First-principles data

We ran HSE06 hybrid DFT on Ga2In5As7 (P1, no. 1) and found that its computed width of the largest electronic gap close to EF is 0.525 eV and its computed energy separation between the highest filled and lowest empty states is 0.525 eV. When orthorhombic platinum silicide (Pnma, no. 62) is calculated with DFT (PBEsol), the enthalpy of formation is -0.73 eV atom⁻¹. As measured, PtSi (Pnma) has a formation enthalpy of -120 kJ/mol (298.15 K). When the (010) surface of Sc2AlNbO7 (Cm) (8.9 Å film) is calculated with vdW-DF3-opt1, the computed direct band gap is 3.813 eV. We ran PET-OMat-S (machine-learned potential) on a neutral Ag vacancy (V(Ag)) (4-fold site) in CuAg2BaF8 (I-4, no. 82) (24-atom supercell, referenced to the pure elements) and found that its E_f is 3.41 eV. We ran HSE12s on Zr2C (dizirconium carbide) (P-3m1, no. 164) and found that its average volume per atom is 17.3 Å3/atom. When a neutral Se vacancy (V(Se)) (next to 3 Cd and 1 Zn) in ZnCdMgSe3 (P3m1, no. 156) (48-atom supercell, referenced to the pure elements) is calculated with GAM (remark: doubtful: it includes the strain energy of another functional's geometry), the E_f is 1.62 eV. When SnHgS (11-20) (P3m1, no. 156) (film thickness 9.9 Å) is calculated with HSE06 hybrid DFT (remark: doubtful: it includes the strain energy of another functional's geometry), the surface energy γ is 0.01 J/m². We ran r²SCAN-L on neutral interstitial Ge (Ge(i)) in SnNi4Y2Ge3 (P-4m2, no. 115) (30-atom supercell, referenced to the pure elements) (remark: doubtful: it includes the strain energy of another functional's geometry) and found that its E_f is 2.36 eV. We ran HSE03 on BiGaPd2Ti2 (110) (I-42d, no. 122) (film thickness 4.3 Å) and found that its E_vac − E_CBM is 4.18 eV. When NiCo2Ge2 (P-6m2) is calculated with MACE-MPA-0 (machine-learned potential) (remark: not the ground state; without LO-TO splitting), the ω_max(Γ) is 325 cm^-1. We ran DFT (PBEsol) on Hf6Si2P (10-10) (P-62m, no. 189) (film thickness 6.2 Å) and found that its computed bandgap energy is 0.00 eV. We ran PET-OMAD-S (machine-learned potential) on a substitutional In dopant (In(Te)) in Te (tellurium) (Pm-3m, no. 221) (sublattice concentration 1/64) and found that its substitution energy is -0.36 eV. We ran optB88-vdW on TlV3Nb2 (Amm2, no. 38) (remark: doubtful: it includes the strain energy of another functional's geometry) and found that its enthalpy of mixing ΔH_mix from the Cmmm end members V5Tl and Nb5Tl is 62.05 meV/atom. When the (010) surface of NbW (Cmmm) (4.5 Å film) is calculated with rMS-RPBEl, the E_vac − EF is 4.44 eV. We ran HSE06 hybrid DFT on a neutral Ga vacancy (V(Ga)) in GaAuBa (P2_13, no. 198) (24-atom supercell, referenced to the pure elements) (remark: doubtful: it includes the strain energy of another functional's geometry) and found that its E_f is 1.81 eV. When an atomically thin sheet of SnW2TaS8 is calculated with GAM, the near-Fermi-level density of states (DOS, window half-width ≈ 0.4 eV) is 0.286 states/eV per atom. When N replacing O (N(O)) (site 2 of 3) in Y4S3O4 (Amm2, no. 38) (sublattice concentration 1/12) is calculated with HSE06 hybrid DFT, the computed width of the largest electronic gap close to EF is 2.597 eV, the computed energy separation between the highest filled and lowest empty states is 0.061 eV, the total spin moment per cell is 1 μ_B and the largest on-site spin moment is 0.720 μ_B. When Te replacing Se (Te(Se)) in SnHf2S5Se (P3m1, no. 156) (sublattice concentration 1/4) is calculated with vdW-DF2, the computed energy separation between the highest filled and lowest empty states is 0.130 eV. When Al2Cu2Ag (P4/mbm, no. 127) is calculated with HISS, the near-Fermi-level density of states (DOS, window half-width ≈ 0.4 eV) is 0.180 states/eV per atom. When Pd replacing Ag (Pd(Ag)) in Cu3AgLa2 (Fmmm, no. 69) (sublattice concentration 1/6) is calculated with r²SCAN+rVV10, the near-Fermi-level density of states (DOS, window half-width ≈ 0.4 eV) is 0.634 states/eV per atom. When Pd replacing Pt (Pd(Pt)) (site 1 of 3) in Cu8Ni3Pt5 (C2/m, no. 12) (sublattice concentration 1/15) is calculated with r2SCAN meta-GGA, the substitution energy is 0.25 eV. When D019 Ir3W is calculated with BLYP, the computed bandgap energy is 0.00 eV. We ran HSE06 hybrid DFT on neutral Cu on the Al site (Cu(Al)) in Al3CuNb2 (R-3m, no. 166) (supercell of 24 atoms) and found that its computed energy separation between the highest filled and lowest empty states is 0.000 eV. When Nb3TaAs4Se4 (C2, no. 5) is calculated with AM05, the near-Fermi-level density of states (DOS, window half-width ≈ 0.4 eV) is 0.630 states/eV per atom. When Ga2STe2 (100) (Imm2, no. 44) (film thickness 10.3 Å) is calculated with DFT-LDA, the computed bandgap energy is 1.40 eV. We ran DFT-LDA on MgPb2SSe2 (P3m1) (remark: doubtful: the gap is so narrow that the bands may be inverted) and found that its electron effective mass m* is 0.24 m0. When Fe4MnHf5 (110) (P4/mmm, no. 123) (film thickness 8.8 Å) is calculated with HSE06 hybrid DFT (remark: doubtful), the E_vac − EF is 4.38 eV. When a neutral Co vacancy (V(Co)) in Co2WTi3 (P4/mmm, no. 123) (supercell of 24 atoms) is calculated with r²SCAN+rVV10, the near-Fermi-level density of states (DOS, window half-width ≈ 0.4 eV) is 0.871 states/eV per atom. When U2PN2 (10-11) (P-3m1, no. 164) (film thickness 11.6 Å) is calculated with DFT (PBEsol), the average nearest-neighbor distance is 2.282 angstrom, the film thickness measured between the outermost atomic centers is 10.56 angstrom and the shortest interatomic distance is 2.068 angstrom. When neutral Mo on the Ti site (Mo(Ti)) in Mo2TiHfN2 (Pm, no. 6) (24-atom supercell, referenced to the pure elements) is calculated with HSE06 hybrid DFT (remark: doubtful: it includes the strain energy of another functional's geometry), the E_f is 2.16 eV. We ran SevenNet-l3i5 (machine-learned potential) on Ag replacing Rh (Ag(Rh)) in RhRuHf2 (Fm-3m, no. 225) (sublattice concentration 1/8) and found that its substitution energy is 2.40 eV. We ran PET-OMat-S (machine-learned potential) on In3Rh2ScHf2 (Ama2, no. 40) and found that its G_VRH is 51.81 GPa, its Hill Young's modulus EH is 134.1 GPa, its highest zone-center phonon frequency of the computed cell is 234.2 cm^-1, its enthalpy of mixing ΔH_mix from the P-62m end members Hf3Rh2In3 and Sc3Rh2In3 is -9.387 meV/atom, its Poisson's ratio (Voigt–Reuss–Hill average) is 0.294 and its longitudinal acoustic velocity (polycrystalline average) is 4.234 km/s.